CsC2AsH6Se2 (C2/c): theory against experiment

Volume
- calculated, DFT-HSE06: 19.5 Å³/atom
- calculated, DFT-r2SCAN: 18.52 Å³/atom
- lab: 18.13 Å³/atom (292 K, diffraction)